Calculated properties

| formula | symmetry | experiment | method | bulk modulus [GPa] |
|---|---|---|---|---|
| rhombohedral Na2MgC2O6 | R-3 | bulk modulus 71.1 GPa (single crystal, synchrotron single-crystal XRD in a diamond-anvil cell to 13.7 GPa) | rVV10 | 75 |
| CeCoIn5 | P4/mmm | bulk modulus 78.2 GPa (tetragonal HoCoGa5 type, powder, 295 K, high-pressure x-ray diffraction) | PET-OMat, Reuss's bound at 300 K, on a structure that the potential relaxed and DFT didn't | 62 |
| magnesite (MgCO3) | - | bulk modulus 113.8 GPa (calcite type, 298 K, adiabatic, Hill average of single-crystal stiffnesses, ultrasonic pulse) | B3LYP, Reuss's bound, as under hydrostatic pressure | 106 |
| CaGeO3 perovskite | Pnma | bulk modulus 194 GPa (GdFeO3-type perovskite, isothermal, from high-pressure compression) | PET-MAD, Reuss's bound at 300 K, on a structure that the potential relaxed and DFT didn't | 184 |